DFT results

AM05 run on tetrataenite (FeNi) finished: magnetic moment = 1.58 μB/atom; vs observed: Fe0.5Ni0.5 (alloy, Fm-3m): saturation moment per atom 1.65 μB (magnetisation)
PBE run on FeMnPt2 [I-4m2], -1.5% uniaxial strain along [001] finished: magnetic moment = 0.14 μB/atom
PBE run on B2CoFe3 [Fmm2], +2.4% uniaxial strain along [010] finished: magnetic moment = 1.10 μB/atom
PW91 run on ZnFeO2 [P4/mmm] finished: magnetic moment = 1.00 μB/atom
r2SCAN run on CoFePt2 [P4/mmm] finished: magnetic moment = 1.49 μB/atom
r2SCAN+rVV10 run on Co2NiRu [Pmm2] finished: magnetic moment = 1.24 μB/atom
AM05 run on HfO8TiV2 [Cmm2] finished: magnetic moment = 0.17 μB/atom
PBE run on MnSb2Si [P3m1], -1.5% biaxial strain in the (0001) plane finished: magnetic moment = 0.81 μB/atom
PBEsol run on corundum O3V2, -0.75% biaxial strain in the (0001) plane finished: magnetic moment = 0.43 μB/atom
LDA run on LiMn4O8 [R-3m] finished: magnetic moment = 0.85 μB/atom
LAK run on MoS6Sr2Ti [I4/m] finished: magnetic moment = 0.20 μB/atom
PBEsol run on HfVTe4, sheet finished: magnetic moment = 0.24 μB/atom